Simulation summary

r2SCAN+rVV10 gives Li2PtN2 [P-3m1, trigonal] (remark: without LO-TO splitting) a highest Γ-point phonon frequency of 580 cm-1.
r²SCAN gives LiNbF6 [Fm-3m, cubic] (remark: without LO-TO splitting) a highest Γ-point phonon frequency of 697 cm-1.
r2SCAN+rVV10 gives TlInSe2 [Fd-3m, cubic] (remark: without LO-TO splitting) a highest Γ-point phonon frequency of 169 cm-1.
r2SCAN+rVV10 predicts that BeSn2F6 [C2, monoclinic] (remark: without LO-TO splitting) has a highest Γ-point phonon frequency of 823 cm-1.
r2SCAN+rVV10 predicts that LiYCl2 [P6_3/mmc, hexagonal] (remark: without LO-TO splitting) has a highest Γ-point phonon frequency of 388 cm-1.
r2SCAN+rVV10 predicts that ZnAl2SiP4 [Pmc21] (remark: without LO-TO splitting) has a highest Γ-point phonon frequency of 501 cm-1.
r2SCAN+rVV10 gives AcCuSnSe3 [Cmcm, orthorhombic] (remark: without LO-TO splitting) a highest Γ-point phonon frequency of 175 cm-1.
r2SCAN+rVV10 predicts that NaTmTi2O6 [Pmn2_1, orthorhombic] (remark: without LO-TO splitting) has a highest Γ-point phonon frequency of 811 cm-1.
r²SCAN predicts that CaPO3F [C2/m, monoclinic] (remark: without LO-TO splitting) has a highest Γ-point phonon frequency of 1159 cm-1.
r2SCAN+rVV10 gives PdBrF [P2/c, monoclinic] (remark: without LO-TO splitting) a highest Γ-point phonon frequency of 540 cm-1.
r²SCAN gives KLaTe2 [R-3m, rhombohedral] (remark: without LO-TO splitting) a highest Γ-point phonon frequency of 147 cm-1.
r2SCAN+rVV10 predicts that sphalerite-type CdTe (remark: without LO-TO splitting) has a highest Γ-point phonon frequency of 140 cm-1. Experiment gives CdTe (F-43m) a highest zone-centre phonon of 141 cm⁻¹ (Raman scattering).